| formula | symmetry | case | method | remark | result | expt. |
|---|---|---|---|---|---|---|
| potassium silver niobium sulfide K$_2$AgNbS$_4$ | Fddd, No. 70 | - | r2SCAN | - | ε$_{elec}$ from r2SCAN 4.06 | - |
| B2 TiCo | Pm-3m | - | r2SCAN+rVV10 | - | volume per atom 13 Å³ per atom | - |
| Hf2NbMn8Al | P3m1 | - | r2SCAN | - | E$_f$ -0.1 eV/atom | - |
| Mn7Fe | P4/mmm | - | r2SCAN | - | calculated density 6.62 g/cm^3; decomposition energy ΔE$_d$ (compound minus competing phases) 41 meV/atom; energy of cohesion 3.37 eV/atom; density of states at the Fermi energy 0.80 per eV per atom | - |
| inverse Heusler Mn$_2$RuSi | - | - | r2SCAN | - | calculated density 8.14 g/cm^3; decomposition energy ΔE$_d$ (compound minus competing phases) 52 meV/atom; energy of cohesion 4.72 eV/atom; density of states at the Fermi energy 0.37 per eV per atom | - |
| CaPd6BAs | F-43m | - | r2SCAN | - | E$_f$ -0.4 eV/atom | - |
| Hf$_4$GeC$_2$ | Cmcm, No. 63 | - | r2SCAN | - | Wulff shape elongation 1.11; flatness of the crystal's equilibrium form 1.03; dominant facet family's share of the equilibrium crystal shape (ECS) area 54 %; weighted surface energy γ̄ (Wulff shape) 1.994 J m⁻²; energy of formation for a particle 5 nanometres in size -0.634 eV/atom; sphericity (Wulff construction) 0.89 | - |
| Mn3SnC | Pm-3m | - | r2SCAN | - | volume per atom 14 Å³ per atom | - |
| AgSi$_2$P$_3$ | Cc, No. 9 | - | HSE06 | - | computed VBM–CBM gap 0.9 eV | - |
| hcp scandium | P6$_3$/mmc, No. 194 | - | r2SCAN | - | computed VBM–CBM gap 0.0 eV | band gap 0 eV (a metal, no gap) |
| AgMgGaTe3 | I-42d | (106) surface | r2SCAN+rVV10 | - | surface energy 0.5 J m⁻² | - |
| anhydrite (CaSO4) | Cmcm | - | r2SCAN | - | calculated density 2.97 g/cm^3; decomposition energy ΔE$_d$ (compound minus competing phases) -255 meV/atom; energy of cohesion 5.13 eV/atom | density 2.98 g/cm³ (anhydrite, specific gravity), cohesive energy 4.9883 eV per atom (298 K, enthalpy of atomisation at 298.15 K) |
| barium yttrium copper selenide BaYCuSe$_3$ | Cmcm, No. 63 | - | HSE06 | - | computed direct gap E$_g$^dir 2.12 eV; calculated density 5.61 g/cm^3; decomposition energy ΔE$_d$ (compound minus competing phases) -55 meV/atom | - |
| yttrium bismuth oxide Y$_2$BiO$_2$ | I4/mmm, No. 139 | - | PBEsol | - | E$_f$ -2.8 eV/atom | - |
| titanium tin nitride Ti$_6$Sn$_2$N | P$\bar{3}$m1, No. 164 | - | r2SCAN | - | E$_f$ -0.8 eV/atom | - |
| Mg$_2$InPN$_4$ | Pmn2$_1$, No. 31 | - | r2SCANh | - | computed VBM–CBM gap 3.1 eV | - |
| intermetallic ScNi$_4$Sn | F$\bar{4}$3m, No. 216 | - | r2SCAN | - | magnetic moment 0.0 μB/atom | - |
| intermetallic Pd$_2$HfGa(10$\bar{1}$0) surface | P6$_3$/mmc, No. 194 | - | r2SCAN | - | electron work function 4.1 eV | - |
| manganese zinc gallium nitride Mn$_6$ZnGaN$_2$ | Fm$\bar{3}$m, No. 225 | - | r2SCAN | the magnetic order is undecided | magnetic moment 0.0 μB/atom | - |
| Tl23Mg4AuCl32 | Cmmm | - | HSEsol | - | computed VBM–CBM gap 3.1 eV | - |
| hafnium tantalum carbide HfTa$_5$C$_6$ | C2/m, No. 12 | (111) face | r2SCAN | - | F adsorption energy (r2SCAN) -2.529 eV | - |
| Mo3Ni | Pm-3n | (321) surface, no spin | r2SCAN | - | electron work function 4.2 eV | - |
| intermetallic LaPtAl$_4$ | Cmcm, No. 63 | - | r2SCAN+rVV10 | - | Wulff shape elongation 1.01; flatness of the crystal's equilibrium form 1.03; dominant facet family's share of the equilibrium crystal shape (ECS) area 19 %; weighted surface energy γ̄ (Wulff shape) 1.486 J m⁻²; energy of formation for a particle 5 nanometres in size -0.557 eV/atom; sphericity (Wulff construction) 0.97 | - |
| bismuth platinum selenide BiPtSe | P2$_1$3, No. 198 | - | r2SCAN | - | computed VBM–CBM gap 0.0 eV | BiPtSe (pyrite type): band gap 0 eV (a metal, no gap) |
| Tm2GeTe | R-3m | (10-17) surface | r2SCAN | - | electron work function 4.3 eV | - |
| bismuth zirconium telluride BiZr$_4$Te$_3$ | P$\bar{6}$m2, No. 187 | (10$\bar{1}$2) face | r2SCAN+D4 | - | surface energy 1.2 J m⁻² | - |
| indium orthovanadate (InVO$_4$) | Cmcm, No. 63 | - | an optimally tuned hybrid (PBE-based) | - | tuned SR EXX fraction 21.3 %; spatial spread of the Wannier orbital on which the hybrid functional is tuned 1.05 Å² | - |
| intermetallic La$_3$Mg$_5$ | Cmmm, No. 65 | $\mathrm{H_{i}}$ center | r2SCAN | - | interstitial hydrogen binding energy 0.68 eV; ΔV$_{rel}$(H_i) -0.4 Å3; change in total magnetic moment of the cell on adding one H atom 0.00 Bohr magnetons | - |
| Li$_2$Al$_2$Se$_3$S(110) surface | C2, No. 5 | - | r2SCAN | - | surface energy 0.6 J m⁻² | - |
| vanadium gallium tin carbide V$_4$GaSnC$_2$ | P$\bar{6}$m2, No. 187 | - | r2SCAN | - | calculated density 6.88 g/cm^3; decomposition energy ΔE$_d$ (compound minus competing phases) 46 meV/atom; energy of cohesion 5.46 eV/atom; density of states at the Fermi energy 0.59 per eV per atom | - |
| ZnAlON(010) surface | Pmc2$_1$, No. 26 | - | r2SCAN+rVV10 | - | CBM depth below vacuum (semi-local functional) 3.65 eV; semilocal ionisation potential IP = E$_{vac}$ − E$_V$ 6.19 eV | - |
| barium oxide BaO$_3$ | Aea2, No. 41 | - | G0W0 from r2SCAN | - | computed G₀W₀ quasiparticle band gap 5.72 eV | - |